{"formula": "monoclinic MgZn2Ti3O8", "sg": "C2/m", "xc": "r2SCAN+U and HSE06", "static εr": 29}
{"formula": "orthorhombic Al2VO5", "sg": "Cmcm", "xc": "r2SCAN+U and HSE06", "static εr": 17}
{"formula": "cubic K4CaU3O12", "sg": "Im-3m", "xc": "r²SCAN", "remark": "has imaginary modes", "static εr": 15}
{"formula": "monoclinic Cs2SiSe4", "sg": "C2/m", "xc": "r2SCAN and r2SCAN+rVV10", "static εr": 6}
{"formula": "tetragonal LiBeP", "sg": "P4/nmm", "xc": "r²SCAN", "static εr": 15}
{"formula": "BiIn2IrO8", "sg": "Cmmm", "xc": "r2SCAN and PBEsol+U", "static εr": 20}
{"formula": "cubic Tm2Ru2O7", "sg": "Fd-3m", "xc": "PBEsol+U", "static εr": 20}
{"formula": "rhombohedral Ba7Ti2Ta4O21", "sg": "R-3m", "xc": "r²SCAN", "static εr": 38}
{"formula": "orthorhombic SrCuF4", "sg": "Cmc21", "xc": "r2SCAN and HSE06", "static εr": 8}
{"formula": "Mg3Al2Se6", "sg": "R3", "xc": "r2SCAN and r2SCAN+rVV10", "static εr": 7}
{"formula": "tetragonal Mg6CdZnO8", "sg": "P4/mmm", "xc": "r²SCAN", "static εr": 14}
{"formula": "cubic Bi2Pt2O7", "sg": "Fd-3m", "xc": "r²SCAN", "remark": "has imaginary modes", "static εr": 34}
{"formula": "β-K2SO4", "observed": "static permittivity = 6.4 (295 K, dielectric measurement at 2 MHz)", "xc": "r²SCAN", "static εr": 6}
{"formula": "monoclinic Cd2OS", "sg": "Cm", "xc": "r²SCAN", "static εr": 11}
{"formula": "tetragonal SnSe2", "sg": "I-42d", "observed": "SnSe2 (P-3m1): static permittivity = 10 (along c, infrared reflectivity)", "xc": "r2SCAN and r2SCAN+rVV10", "static εr": 11}
{"formula": "tetragonal Zr2Ni2InBi", "sg": "I-42d", "xc": "r²SCAN", "static εr": 27}